Computed values

When CdAl2Se4 (I-42m) is calculated with DFT (r2SCAN), the calculated band gap is 2.29 eV. In experiments on CdAl2Se4 (I-4), the band gap is 2.95 eV (single crystal, 295 K, transmittance and reflectance).
When TiGe (Imm2) (cell parameters taken from SnGe) is calculated with hybrid DFT (HSE06) (remark: doubtful), the calculated band gap is 0.29 eV.
We ran RS-DDH on SrCaNI (P-3m1) and found that its calculated band gap is 3.26 eV.
We ran DFT (LDA) on Ir3Ni3Ge2Si (P-62m) and found that its calculated band gap is 0.00 eV.
When BeMg4S5 (I-4m2) is calculated with r2SCAN+rVV10, the calculated band gap is 3.91 eV.
We ran DD-r2SCANH on C3BrN (P21/m) and found that its calculated band gap is 6.39 eV.
When sodalite-type Ca4Al6O13 is calculated with HSE12s, the calculated band gap is 5.83 eV.
When delafossite AgAlO2 (R-3m) is calculated with OFR2, the calculated band gap is 1.58 eV. Measurements on it find an optical gap of 3.6 eV (powder, diffuse reflectance).